{"formula": "nickel monosilicide", "sg": "Pmmn, orthorhombic", "xc": "DFT (PBEsol)", "formation energy from the elements [eV atom⁻¹]": -0.5, "expt.": "NiSi (Pnma): formation enthalpy = -86.3 kJ/mol"}
{"formula": "Hf2Ir", "sg": "Fd-3m", "xc": "HSE06 hybrid DFT", "remark": "doubtful: it includes the strain energy of another functional's geometry", "formation energy from the elements [eV atom⁻¹]": -0.8}
{"formula": "FePt2Ni8", "sg": "C2/m, monoclinic", "xc": "MACE-MPA-0 (machine-learned potential)", "formation energy from the elements [eV atom⁻¹]": -0.1}
{"formula": "ZrSb", "sg": "Cmcm, orthorhombic", "xc": "DFT-LDA", "remark": "doubtful: it includes the strain energy of another functional's geometry", "formation energy from the elements [eV atom⁻¹]": -0.8}
{"formula": "K2CaBr4", "sg": "C2/m", "xc": "DFT-LDA", "formation energy from the elements [eV atom⁻¹]": -2.2}
{"formula": "MgHf2Pt4Zn", "sg": "R-3m, rhombohedral", "xc": "r2SCAN meta-GGA", "formation energy from the elements [eV atom⁻¹]": -1.0}
{"formula": "In5Ga3Se5S3", "sg": "P3m1", "xc": "BEEF-vdW", "formation energy from the elements [eV atom⁻¹]": -0.6}
{"formula": "LaY2In", "sg": "I-4m2, tetragonal", "xc": "vdW-DF-cx", "remark": "doubtful: it includes the strain energy of another functional's geometry", "formation energy from the elements [eV atom⁻¹]": -0.3}